First-principles data

* Tl2ZnSnSe4 in I-42m, (100) surface, 8.0 Å film: r2SCAN EA 4.76 eV
* Al₄In₄P₃As₅ in Cm, neutral arsenic-on-aluminum antisite defect (next to 2 As and 2 P), 32-atom cell: LDA calculated maximum gap around the Fermi energy 0.231 eV, calculated energy separation between the highest filled and lowest empty states 0.231 eV
* Ga₂Cu₂InMg₇ in P1, middle pair: PBEsol (remark: doubtful) defect–defect interaction energy (negative if attractive) -0.012 eV
* Sc₄MgCaO₈ in R3m, silver substitutional on calcium, 1 in 4: HSE06 calculated maximum gap around the Fermi energy 2.513 eV, calculated energy separation between the highest filled and lowest empty states 1.972 eV, total magnetization of the cell 1 μB, maximum site-projected spin moment 0.500 μB
* V6MnIn in Pm-3, neutral Mn vacancy, 32-atom cell, from the pure elements: MS-PBEl (remark: doubtful: it includes the strain energy of another functional's geometry) defect formation enthalpy ΔH_f 3.33 eV
* MgIr8 in I4/mmm: SevenNet-0 (machine-learned potential) cell volume per atom 14.9 Å³/atom
* In₂CuNiPd in P3m1, silver substitutional on palladium (next to 4 Cu, 4 In and 3 Ni), 16.7% Ag: r2SCAN unit-cell edge length a 4.324 Å, c-axis length 10.63 Å, mean distance between the dopant and its 11 nearest neighbours 2.808 Å, change in cell volume per atom 0.726 %
* FeNb₂Ta₃ in Cmmm: PBEsol+DMFT max. long-lived d moment (PM state) 0.421 μB, largest instantaneous d-electron local moment 1.866 μB
* In₄P₂AsSb in P4̄m2, tin substitutional on antimony, 1 in 4: PBEsol (remark: doubtful) total magnetization of the cell 0.254 μB, maximum site-projected spin moment 0.050 μB
* Cu₂BaP₄ in Fddd: HSE06 calculated band gap 0.00 eV
* (1 1 0) Zn₄Rh₅Si surface in P4/mmm, 4.2 Å film: EV93 E_vac − E_F 4.18 eV
* BaTlSb in P63mc, (11-20) surface, 9.7 Å film: HISS+SOC EA 2.58 eV
* TeSe₂ in R3̄m, two-dimensional crystal, 2 layers: optPBE-vdW energy of cleavage 0.34 J/m2
* (0 0 1) NiV₂Si₂ surface in C2/m, 7.6 Å film: r2SCAN γ_surf 2.52 J/m2
* C40 vanadium disilicide in P6₂22: AM05 (remark: doubtful: it includes the strain energy of another functional's geometry) formation enthalpy -0.65 eV atom⁻¹; vs lab value: formation enthalpy -122 kJ/mol (298 K, Knudsen effusion mass spectrometry)
* Al₂GaZnMg in I4mm: r2SCAN+SOC electronic density of states near the Fermi level (within about 0.4 eV) 0.212 states/eV per atom
* ZnSnAsSb in Cc, Hg substituting for Zn, 1 in 8: revM11 calculated maximum gap around the Fermi energy 3.845 eV, calculated energy separation between the highest filled and lowest empty states 3.845 eV
* Fr2PdBr6 in Fm-3m, (111) surface, 6.2 Å film: r2SCAN+D3(BJ)+SOC calculated direct gap E_g,dir 1.376 eV
* rock salt yttrium monoantimonide: PBEsol (remark: doubtful) unit-cell edge length a 6.117 Å; vs lab value: a = 6.165 Å (diffraction)
* ZnCd₅Se₅Te in Pmm2, thallium substitutional on cadmium (site 5 of 5), 1 in 10: SevenNet-l3i5+D3(BJ) (machine-learned potential) substitution energy 0.80 eV
* barium metaniobate (BaNb₂O₆) in Pbam, lead substitutional on niobium, 25% Pb: HSE06 (remark: doubtful) total magnetization of the cell 1 μB
* PdMoTi₂ in P4/mmm, chromium substitutional on molybdenum, 1 in 8: r2SCAN+rVV10 substitution energy 0.61 eV
* GaAgSc₂ in Fm3̄m, neutral carbon interstitial, 32-atom cell: PBEsol electronic density of states near the Fermi level (within about 0.4 eV) 0.753 states/eV per atom
* (1 1 0) AlAg₂Y surface in Fm3̄m, 4.8 Å film: HISS calculated band gap 0.00 eV